Computed values

Al1 C2 Si1 Ti4 in P-6m2, #187, hafnium-for-titanium substitution (site 1 of 2), 1-in-16 replacement / DFT (r2SCAN) / lattice constant a: 3.070 Å / lattice constant c: 13.27 Å / mean distance from the doped site to its 3 nearest neighbours: 2.223 Å / change in volume per atom: 1.348 %
LiAlSe2 (lithium aluminum selenide) in Pna2_1, #33 / hybrid DFT (HSE06) / lattice constant a: 6.859 Å / lattice constant b: 8.281 Å / lattice constant c: 6.557 Å / density: 3.421 g/cm³ / mean distance to the nearest neighbour: 2.426 Å / shortest distance between two atoms: 2.385 Å; vs measured: a = 6.823, b = 8.266, c = 6.524 Å (single crystal, single-crystal X-ray diffraction, on the paper's own axes)
B2 rhodium aluminide in Pm-3m, #221, zinc-for-rhodium substitution, 1-in-32 replacement / DFT (r2SCAN) / lattice constant a: 2.980 Å / mean distance from the doped site to its 8 nearest neighbours: 2.605 Å / change in volume per atom: 0.282 %
Au4 Ca1 Cd2 in I4/mmm, #139 / DFT (r2SCAN) / lattice constant a: 7.152 Å / lattice constant c: 5.558 Å; vs measured: a = 7.107, c = 5.502 Å (single crystal, single-crystal X-ray diffraction)
Ag1 Cu2 Se4 Sn1 in I-42m, #121, bismuth-for-tin substitution, 1-in-4 replacement / DFT (r2SCAN) / lattice constant a: 5.804 Å / lattice constant c: 11.46 Å / mean distance from the doped site to its 4 nearest neighbours: 2.714 Å / change in volume per atom: 1.012 %
Cu2HgI4 (copper(I) tetraiodomercurate(II)) in P-42m, #111, gallium-for-mercury substitution, 1-in-4 replacement / DFT (r2SCAN) / lattice constant a: 6.095 Å / lattice constant c: 6.329 Å / mean distance from the doped site to its 4 nearest neighbours: 2.822 Å / change in volume per atom: -0.096 %
Li2 Na2 Np1 O5 in Cm, #8 / DFT-PBEsol / lattice constant a: 10.06 Å / lattice constant b: 4.487 Å / lattice constant c: 7.124 Å / density: 5.415 g/cm³ / mean distance to the nearest neighbour: 2.069 Å / β of the conventional cell: 134.1 °
Rh5Sn3 in Cmmm / DFT (r2SCAN) / lattice constant a: 7.337 Å / lattice constant b: 8.414 Å / lattice constant c: 4.139 Å
6H-BaFeO3 in P63/mmc, Cl substituting for O (site 2 of 2), 1 in 18 / DFT (r2SCAN) / lattice constant a: 5.694 Å / lattice constant c: 13.88 Å / mean distance from the doped site to its 2 nearest neighbours: 2.335 Å / change in volume per atom: 4.425 %
Ga7 Hf1 in Fm-3m, #225, lead-for-gallium substitution (next to 12 Ga), 1-in-28 replacement / DFT (r2SCAN) / lattice constant a: 8.280 Å / mean distance from the doped site to its 12 nearest neighbours: 3.079 Å / change in volume per atom: 2.284 %
Nb2VMo in F-43m, Zr substituting for V, 1 in 8 / DFT (r2SCAN) / lattice constant a: 6.402 Å / mean distance from the doped site to its 8 nearest neighbours: 2.844 Å / change in volume per atom: 1.618 %
chalcopyrite ZnSnAs2 in I-42d, Ge substituting for As, 1 in 16 / DFT (r2SCAN) / lattice constant a: 5.850 Å / lattice constant c: 11.82 Å / mean distance from the doped site to its 4 nearest neighbours: 2.533 Å / change in volume per atom: -0.036 %
MnB4 (manganese tetraboride) in Pnnm, #58 / DFT-PBEsol / lattice constant a: 4.566 Å / lattice constant b: 5.333 Å / lattice constant c: 2.918 Å / density: 4.589 g/cm³ / mean distance to the nearest neighbour: 1.769 Å / shortest distance between two atoms: 1.710 Å; vs measured: MnB4 (C2/m): density 4.45 g/cm³ (X-ray density)
TeO3 (tellurium trioxide) in R-3c, #167, gallium-for-tellurium substitution, 1-in-8 replacement / DFT (r2SCAN) / lattice constant a: 4.929 Å / lattice constant c: 13.22 Å / mean distance from the doped site to its 6 nearest neighbours: 1.945 Å / change in volume per atom: 0.450 %
Al1 Lu2 O6 Sc1 in R3, #146, zirconium-for-scandium substitution, 1-in-4 replacement / hybrid DFT (HSE06) / lattice constant a: 5.331 Å / lattice constant c: 15.53 Å / mean distance from the doped site to its 6 nearest neighbours: 2.157 Å / change in volume per atom: 0.108 %
Be1 Te2 Zn1 in I-42d, #122 / DFT (r2SCAN) / lattice constant a: 5.902 Å / lattice constant c: 11.68 Å